Simulation summary

DD-r²SCANH run on Zn3Se2S in Pm, #6 finished: computed smallest direct gap = 2.990 eV
r2SCAN meta-GGA run on NdNiAl2 intermetallic in Cmcm, #63, under uniaxial strain of -1% in the [001] direction finished: density of states within about 0.2 eV of the Fermi level = 0.618 states/eV per atom, spin polarisation near the Fermi level = 2.11 %, largest spin moment on one atom = 2.901 μB
PBEsol+SOC run on Sc6Ru4FeCo intermetallic in P4/mmm, #123 finished: net moment = 0.11 μB per atom
r2SCAN meta-GGA run on Hf6Zn4InPb intermetallic in I4/mmm, #139 finished: lattice constant a = 4.360 Å, lattice constant c = 24.28 Å, density = 11.91 g/cm³, mean distance to the nearest neighbour = 2.884 Å, shortest distance from Pb to its first shell of neighbours = 3.083 Å, longest distance from Pb to its first shell of neighbours = 3.220 Å
DFT (PBEsol) run on Pd4Ir4Si3Ge in I4mm finished: density = 12.60 g/cm³, mean distance to the nearest neighbour = 2.339 Å, lattice constant a = 5.409 Å, lattice constant c = 12.18 Å, mean distance from the Ir site to its 12 nearest neighbours = 2.704 Å
PET-OMat-S (machine-learned potential) run on TiMnIrRu in P42/mmc finished: energy relative to the F-43m order = -22.23 meV/atom
r2SCAN meta-GGA run on YPd2Mg3 intermetallic in P6/mmm, #191 finished: density = 5.194 g/cm³, mean distance to the nearest neighbour = 2.799 Å, lattice constant a = 5.667 Å, lattice constant c = 4.307 Å, mean distance from the Pd site to its 6 nearest neighbours = 2.704 Å
DFT (PBEsol) run on Nb6ZnBi2 intermetallic in P-62m, #189, keeping the Zr6ZnBi2 lattice finished: density of states within about 0.2 eV of the Fermi level = 0.813 states/eV per atom
MACE-MPA-0 (machine-learned potential) run on W2Ir3Zn in P4/mmm finished: elastic constant C44 = 165.1 GPa, Poisson's ratio (Hill average) = 0.270, longitudinal speed of sound in a polycrystal = 5.123 km/s, transverse speed of sound in a polycrystal = 2.875 km/s, elastic Debye temperature = 388.0 K
r2SCAN meta-GGA run on molybdenum telluride (Mo3Te4) in R-3, #148, (11-20) biaxial strain, ε = -0.8% finished: lattice constant c = 11.80 Å, density = 7.221 g/cm³, mean distance to the nearest neighbour = 2.712 Å, shortest distance from Te to its first shell of neighbours = 2.737 Å, longest distance from Te to its first shell of neighbours = 2.898 Å, strain normal to the (11-20) plane = 0.775 % [experiment: unstrained Mo3Te4 (R-3): a = 10.179, c = 11.674 Å (293 K, diffraction)]
DFT (PBEsol) run on CrRhNi6 intermetallic in P4/mmm, #123 (remark: doubtful) finished: net moment = 0.00 μB per atom
r²SCAN0 run on indium aluminum antimonide (In7AlSb8) in Amm2, #38, under uniaxial strain of -3% in the [010] direction finished: computed smallest direct gap = 1.423 eV, energy relative to the unstrained cell = 7.162 meV/atom, uniaxial stress, positive in tension = -2.292 GPa
r2SCAN meta-GGA run on SrAuSn2 intermetallic in Cmcm, #63, under uniaxial strain of +1% in the [100] direction finished: volume = 27.8 Å³ per atom
r2SCAN meta-GGA run on Heusler SnCo2Hf finished: computed band gap = 0.00 eV
rev-vdW-DF2 run on GaBN2 in Aem2 finished: volume = 10.9 Å³ per atom
LAK run on MgHfNi4 intermetallic in F-43m, #216, -3.6% biaxial strain parallel to (001), zero out-of-plane strain finished: density of states within about 0.2 eV of the Fermi level = 0.612 states/eV per atom